Calculations on GaAl2P3 [I-4m2] (-0.8% uniaxial strain along [001]) with DFT-PBEsol (remark: without LO-TO splitting) yield a maximum zone-center phonon frequency (no LO-TO splitting) of 447 1/cm.
Calculations on rutile GeO₂ (at 3 gigapascals) with r²SCAN+D3(BJ) yield a conduction-band effective mass of 0.26 m_e.
With optB88-vdW, we obtain for ZrWSi2 [P-6m2] (remark: doubtful: it includes the strain energy of another functional's geometry) a formation energy of -0.15 eV atom⁻¹.
Measurements on unstrained AlSb (F-43m) find a shear modulus of 31.9 GPa, a Young's modulus of 83 GPa (polycrystal, 298 K) and a Poisson's ratio of 0.268 (isotropic average of measured elastic constants). Calculations on AlSb [F-43m] ((001) biaxial strain, ε = +3%) with DFT-PBEsol yield a shear modulus (VRH average) of 28.36 GPa, a Young's modulus (Voigt–Reuss–Hill average) of 70.83 GPa, a strain energy of 12.59 meV atom⁻¹, a direction-averaged in-plane stress σ_ip (positive for tension) of 2.204 GPa and a Poisson's ratio (Voigt–Reuss–Hill average) of 0.249.
With DFT-PBEsol, we obtain for cubic LuH₂ ((001)-plane biaxial strain: +2.25%, cell clamped out of plane) an electronic density of states near the Fermi level (within about 0.2 eV) of 0.198 states/eV per atom, an average electron speed at the Fermi level of 7.080 10⁵ m/s, a ħω_p (directional average) of 5.015 eV, a Drude ħω_p (ab-plane component) of 5.033 eV, a bare c-axis plasma frequency ω_p,c of 4.978 eV and a ρ_0λ averaged over transport directions of 14.17 10⁻¹⁶ Ω m².
In the lab, HgSrO2 (P3221) shows a volume of 20.14 Å³/atom (diffraction). With DFT (LDA), we obtain for HgSrO₂ [R-3m] a volume of 18.7 Å³ per atom.
Calculations on ZrSiC₂ [P6₃mc] with DFT (r2SCAN) yield a formation energy of -0.11 eV atom⁻¹.
With DFT (r2SCAN), we obtain for NiAs-type NiTe [P63/mmc] (remark: doubtful) an electronic density of states near the Fermi level (within about 0.2 eV) of 0.600 states/eV per atom, an average electron speed at the Fermi level of 4.802 10⁵ m/s, a ħω_p (directional average) of 5.808 eV and a bare c-axis plasma frequency ω_p,c of 6.646 eV.